Computed values

HSE06+D3(BJ) gives titanium(IV) selenide [P6₃mc] (+1.6% biaxial strain in the (0001) plane, other dimensions held) (remark: doubtful) a calculated smallest direct gap of 0.673 eV. In the lab, TiSe2 (P-3c1) shows a band gap of 0.09 eV (film, 3 layers, 10 K, ARPES).
HSE gives In₅AlP₆ [Pm] (+1.5% biaxial strain in the (010) plane) a calculated smallest direct gap of 1.503 eV, a hole mass (harmonic mean over directions) of 0.218 m_e, an energy relative to the unstrained cell of 4.826 meV/atom and a mean in-plane stress, positive in tension of 2.088 GPa.
DD-RSH-CAM predicts that K₃Mg₂F₇ [I4/mmm] has a calculated smallest direct gap of 13.72 eV and a median energy of the optical transitions of 25.51 eV.
HSE gives Li₂MgCdP₂ [P4̄m2] a calculated smallest direct gap of 2.238 eV and a hole mass (harmonic mean over directions) of 0.315 m_e.
r²SCAN+D4 predicts that tetraphosphorus nonasulfide [P2₁/c] has a calculated smallest direct gap of 2.884 eV.
WC predicts that K₂SiAsP [Ima2] (-2.4% uniaxial strain along [001]) has a calculated smallest direct gap of 1.532 eV.
HSE predicts that Cd₈S₆TeSe [Pm] (on the lattice of Hg8S6TeSe) has a calculated smallest direct gap of 1.803 eV and a median energy of the optical transitions of 6.200 eV.
HSE predicts that alpha-cristobalite germanium(IV) oxide [P4₁2₁2] has a calculated smallest direct gap of 5.552 eV and a hole mass (harmonic mean over directions) of 2.825 m_e. When GeO2 (rutile, P42/mnm) is measured, the optical gap is 5.35 eV (direct-allowed transition).
TASK gives B3 beryllium selenide (-1% biaxial strain in the (111) plane) a calculated smallest direct gap of 6.214 eV. In the lab, unstrained BeSe (zincblende, F-43m) shows a smallest direct gap of 5.5 eV (direct gap at zone centre).
HSEsol predicts that C₄H₉N₇ [P2₁/m] (at 6 GPa) has a calculated smallest direct gap of 5.852 eV.
LDA gives C₁₀H₁₈Br₂N₄Te₂Sn [P1̄] a calculated smallest direct gap of 2.567 eV.
LDA predicts that CaOF [C2/m] (+3.6% biaxial strain in the (001) plane, other dimensions held) has a calculated smallest direct gap of 3.747 eV.
HSE predicts that C₁₂H₄I₄Se₂S₄ [P1̄] (at 4 GPa) has a calculated smallest direct gap of 0.212 eV.
HSE predicts that stannite Cu₂CdGeTe₄ has a calculated smallest direct gap of 0.746 eV.
HSE12s predicts that Ga₂TeSe [P3̄m1] (at 4 GPa) has a calculated smallest direct gap of 1.141 eV. In experiments on GaTe0.5Se0.5 (alloy, monoclinic, C2/m), the band gap is 1.8 eV (nanostructure, photoluminescence).
r²SCAN gives Na₂CuSbS₄ [I4̄2m] a calculated smallest direct gap of 0.996 eV.
r²SCAN0 predicts that Zr3TiS8 [R-3m] (at 3 GPa) has a calculated smallest direct gap of 1.790 eV.
HSE06+D3(BJ) predicts that VOBr₃ [Aem2] has a calculated smallest direct gap of 3.079 eV.
TPSS predicts that caesium bismuth telluride [C2/m] (+2% biaxial strain in the (100) plane) has a calculated smallest direct gap of 0.515 eV. In experiments on unstrained CsBi4Te6 (C2/m), the band gap is 0.08 eV (approximate).
TASK gives YAl₆BN₈ [P3m1] a calculated smallest direct gap of 3.752 eV.
TM predicts that silver gallate [Pna2₁] (+0.5% biaxial strain in the (100) plane) has a calculated smallest direct gap of 0.403 eV. In the lab, unstrained AgGaO2 (β, cristobalite structure, Pna21) shows a band gap of 2.18 eV.
HSE gives Na4LiI5 [R-3m] a calculated smallest direct gap of 4.702 eV.
HSE12s predicts that Sr₄ZnCdPb₄O₂S₁₂ [P4̄] has a calculated smallest direct gap of 2.090 eV, a shear modulus (Hill average) of 18.49 GPa, a Young's modulus (Hill average) of 48.02 GPa, an elastic constant C11 of 65.64 GPa, an elastic constant C12 of 32.05 GPa and an elastic constant C13 of 21.47 GPa.
HSE06+D3(BJ) gives HfSn₄S₄Se₆ [P3m1] (-1% biaxial strain in the (0001) plane) a calculated smallest direct gap of 1.614 eV and a median energy of the optical transitions of 5.559 eV.
DD-PBE0 predicts that hexachlorobenzene (perchlorobenzene) (+0.5% biaxial strain in the (100) plane) has a calculated smallest direct gap of 6.118 eV.
LAK predicts that Sr₂TeSe₂ [I4/mmm] (at 3 GPa) has a calculated smallest direct gap of 1.979 eV.
r²SCAN gives CrNiF₆ [R3̄] (-3% biaxial strain in the (0001) plane, other dimensions held) a calculated smallest direct gap of 0.487 eV.
HSE12s gives Ti₂RuNiBi₂ [I4̄2d] (on the lattice of Ti2RuNiSb2) a calculated smallest direct gap of 0.637 eV.
HSE predicts that TiHgS₂ [R3̄m] (on the lattice of ZrHgS2) has a calculated smallest direct gap of 0.577 eV.
OFR2 gives Zn₄Te₃S [Amm2] a calculated smallest direct gap of 0.905 eV.
GGA-PBEsol predicts that RbBaRhF₆ [F4̄3m] has a calculated smallest direct gap of 2.105 eV.
HSE06+D3(BJ) predicts that C₅H₅BO₄ [P2₁/c] has a calculated smallest direct gap of 3.708 eV and a hole mass (harmonic mean over directions) of 2.562 m_e.